Simulation summary

Compound & Space group & Method & Volume [Å^3/atom] & experiment \\
\hline
IrLi₂Si₃ & P6₃/mmc & DFT (r2SCAN) & 14 & - \\
Pb₄SeCl₆ & Cm & r2SCAN+rVV10 & 27 & - \\
MoHf₃Ca₃N₈ & R3̄m & DFT (r2SCAN) & 13 & - \\
SeS₂ & C2 & r2SCAN+rVV10 & 25 & - \\
LiIn2GeBr5 & Cmc21 & r2SCAN+rVV10 & 29 & - \\
CaHAt₂ & P1̄ & r2SCAN+rVV10 & 35 & - \\
GaSr₃P₃ & Pnma & r2SCAN+rVV10 & 26 & GaSr3P3 (Cmce): volume 26.57 Å³/atom (200 K, diffraction) \\
Ga₂NiHf₆ & P6̄2m & DFT (r2SCAN) & 19 & - \\
RhRuMg₂As₂ & Ibam & DFT (r2SCAN) & 17 & - \\
UK₂Sb₂S₆ & C2/m & r2SCAN+rVV10 & 28 & - \\
Sc₄SrTe₆ & Cmcm & r2SCAN+rVV10 & 28 & - \\
IrHo & Pm3̄m & DFT (r2SCAN) & 19 & volume 19.36 Å³/atom (diffraction) \\